BeCdZn₂S₄ (Cm) by PET-MAD-S 1.6 (machine-learned potential) (remark: without LO-TO splitting) => ω_max(Γ) 560 cm^-1
GaAlSSe2 (Cc) by PBE0-1/3 (remark: without LO-TO splitting) => ω_max(Γ) 491 cm^-1
Co₂C (dicobalt carbide) (Pnnm), (001) biaxial strain, ε = -2.25% by PET-OMat-S (machine-learned potential) (remark: without LO-TO splitting) => ω_max(Γ) 719 cm^-1
Al₃PO₇ (R3m) by DFT (r2SCAN) (remark: without LO-TO splitting) => ω_max(Γ) 1194 cm^-1
Mg₂NiAu (Fm-3m) by PET-OMat-S (machine-learned potential) (remark: without LO-TO splitting) => ω_max(Γ) 283 cm^-1
CuF₃ (copper(III) fluoride) (R-3c) by DFT (r2SCAN) (remark: without LO-TO splitting) => ω_max(Γ) 576 cm^-1
Cd₃Zn₃S₂Se₄ (P3m1), +1.6% axial strain in the [1-100] direction by DFT (r2SCAN) (remark: without LO-TO splitting) => ω_max(Γ) 320 cm^-1
SrGe₂Bi (P4/mmm) by PET-MAD-S 1.6 (machine-learned potential) (remark: without LO-TO splitting) => ω_max(Γ) 156 cm^-1
B₇N₆As (R3m) by DFT (PBEsol) (remark: without LO-TO splitting) => ω_max(Γ) 1255 cm^-1
ScVO₄ (scandium vanadate) (P2/c), -2.4% axial strain in the [010] direction by DFT (PBEsol) (remark: without LO-TO splitting) => ω_max(Γ) 849 cm^-1; vs experiment: unstrained ScVO4 (I41/a): highest zone-centre phonon 826.1 cm⁻¹ (powder, Raman)
LaCoAl₅ (P4/mmm), at 4.5 GPa by DFT (PBEsol) (remark: without LO-TO splitting) => ω_max(Γ) 392 cm^-1
AuSbO₄ (I-4) by DFT (PBEsol) (remark: without LO-TO splitting) => ω_max(Γ) 705 cm^-1
Li₂Zn₂AsP (Cm), -1.2% axial strain in the [100] direction by DFT (r2SCAN) (remark: without LO-TO splitting) => ω_max(Γ) 344 cm^-1
KRbMgZn₂Se₄ (Cm) by DFT (PBEsol) (remark: without LO-TO splitting) => ω_max(Γ) 274 cm^-1
Sr₂AlO₃H (I4mm), (110) biaxial strain, ε = +1.5% by DFT (r2SCAN) (remark: without LO-TO splitting) => ω_max(Γ) 918 cm^-1
Bi₂O₂Se (bismuth oxyselenide) (I4/mmm), [001]–[110] shear strain: +1.5% by PBE0 (remark: without LO-TO splitting) => ω_max(Γ) 439 cm^-1
inverse perovskite Sr₃PbO by PBEsol+D3(BJ) (remark: without LO-TO splitting) => ω_max(Γ) 267 cm^-1
half-Heusler TiIrAs (F-43m) by PET-OMat-S (machine-learned potential) (remark: without LO-TO splitting) => ω_max(Γ) 237 cm^-1
TiVGe (P4/nmm) by DFT (PBEsol) (remark: without LO-TO splitting) => ω_max(Γ) 324 cm^-1
CsN₃ (cesium azide) (R-3m) by WC (remark: without LO-TO splitting) => ω_max(Γ) 2034 cm^-1; vs experiment: CsN3 (I4/mcm): highest zone-centre phonon 2022 cm⁻¹ (azide antisymmetric stretch (nu3), infrared active)
ZrTiSe₂Te₂ (P3m1) by rVV10 (remark: without LO-TO splitting) => ω_max(Γ) 262 cm^-1
AuGe (P6₃/mmc) by MACE-MPA-0 (machine-learned potential) (remark: without LO-TO splitting) => ω_max(Γ) 149 cm^-1
BaMgHg₂Al₂ (P-3m1) by hybrid DFT (HSE06) (remark: without LO-TO splitting) => ω_max(Γ) 241 cm^-1
Na₄AgI₅ (Immm) by hybrid DFT (HSE06) (remark: without LO-TO splitting) => ω_max(Γ) 160 cm^-1